DFT results

BaNdFeO4(110) surface in No. 62; r2SCAN+U; surface energy 1.11 J/m²
ScAu2In in No. 123; r2SCAN; volume 19.7 Å³ per atom [measured: ScAu2In (Fm-3m): volume 18.73 Å³/atom (diffraction)]
Li4WO5 in No. 2; r2SCAN; density 5.48 g/cm³; energy above competing phases -52 meV/atom; cohesive energy 5.23 eV/atom
CuSc5O8(100) surface in No. 216; r2SCAN; ionization potential 3.46 eV
MoO3 in No. 19; r2SCAN; bulk modulus 73 GPa
ScNi4In in No. 216; r2SCAN; volume 13.3 Å³ per atom
Zn3GeAs2S2 in No. 115; r2SCAN; binding energy of a hydrogen-like donor 12.3 meV; orbital radius of a hydrogen-like donor 50.7 Å; static permittivity that screens a point charge 11.5
W2Mo2C3(121) surface in No. 31; r2SCAN; surface energy 3.09 J/m²
TaNi5Be2(113) surface in No. 123, spin-paired calculation; r2SCAN; surface energy 2.42 J/m²
BiAuO2 in Cmcm; HSE06 with spin-orbit coupling; excess of the least direct gap over the band gap by HSE06 with spin-orbit coupling 0.03 eV; narrowing of HSE06's band gap by spin-orbit coupling 0.22 eV
Cs2SnTe3 in C2/m, neutral Te vacancy; HSE06+D3; change of the net moment by a vacancy 0.00 μB
NiAg6Au17 in Immm; r2SCAN; largest atomic moment 0.36 μB; magnetisation 0.01 T; size of the spin polarisation at Fermi level 2 %; lead of parallel spins over the best other order 4 meV per magnetic atom
Sr3SiO in Pnma; HSE06; formation energy -1.36 eV per atom
TlScS2 in No. 166; HSE06; calculated least direct gap 2.61 eV; calculated band gap with spin-orbit coupling 1.19 eV [measured: TlScS2 (P63/mmc): band gap 1.51 eV (optical)]
MoTe2 in No. 190; vdW-DF-cx; density 7.45 g/cm³ [measured: MoTe2 (hexagonal, P63/mmc): density 7.7 g/cm³ (298 K)]
alpha-NaAlO2 in No. 166; r2SCAN; density 3.64 g/cm³; energy above competing phases 25 meV/atom; cohesive energy 5.38 eV/atom [measured: density 3.61 g/cm³ (α-NaFeO2 type, high-pressure form, synthesised at 110 kbar and 900 C)]
Cd2GeTe4(101) surface in No. 82; r2SCAN (remark: may be polar); surface energy 0.41 J/m²
RbHf12B16Bi7 in No. 156; r2SCAN+rVV10 (remark: with spin-orbit coupling); energy above competing phases 61 meV/atom
BaLa2IrPdPt in No. 63; r2SCAN+rVV10; net magnetic moment 0.00 μB per atom
ZnCN2 in No. 166; HSE06; calculated least direct gap 4.72 eV; density 4.07 g/cm³
Pd7B4(100) surface in No. 14; r2SCAN; surface energy 1.36 J/m²
Cs3InI4 in Im-3m; r2SCAN+rVV10; calculated band gap 2.85 eV
tetragonal gamma-LiAlO2; DD-r2SCANH; excess of the least direct gap over the band gap by DD-r2SCANH 0.00 eV
Ag12GaIr11S24 in No. 164; r2SCANh; net magnetic moment 0.00 μB per atom